{"compound": "V2B3", "space_group": "Cmcm", "system": "+1% uniaxial strain along [100]", "method": "DFT (PBEsol)", "average volume per atom [Å^3/atom]": 8.2, "experiment": "unstrained V2B3 (Cmcm): volume 8.41 Å³/atom (diffraction)"}
{"compound": "AuCu₄", "space_group": "I4/m", "method": "WC", "lowest Γ-point phonon frequency excluding acoustic modes (imaginary reported as negative) [cm-1]": 125.2}
{"compound": "ordered InPSTe₂.₅Se₀.₅", "space_group": "P1", "system": "+1% uniaxial deformation along [010], cell otherwise fixed", "method": "r2SCAN meta-GGA", "remark": "doubtful", "static dielectric constant κ": 12.4}
{"compound": "N", "space_group": "P4₂/mnm", "method": "DD-RSH-CAM", "calculated band-gap energy [eV]": 14.83, "experiment": "N2 (Pa-3): optical gap 8.5 eV (film, 6 K, VUV absorption)"}
{"compound": "Ag2CdSnSe2Te2", "space_group": "Fmm2", "method": "r2SCAN+rVV10", "E_f [eV per atom]": -0.29}
{"compound": "TiCo₇", "space_group": "Fm3̄m", "method": "r2SCAN meta-GGA", "remark": "doubtful; without LO-TO splitting", "highest-frequency Γ mode without LO–TO splitting [cm-1]": 313}
{"compound": "LiPd₂H", "space_group": "Fd3̄m", "method": "optB88-vdW", "lowest Γ-point phonon frequency excluding acoustic modes (imaginary reported as negative) [cm-1]": -82.50}
{"compound": "MoPdGeSi", "space_group": "Pmn2₁", "method": "DFT (PBEsol)", "average volume per atom [Å^3/atom]": 15.0}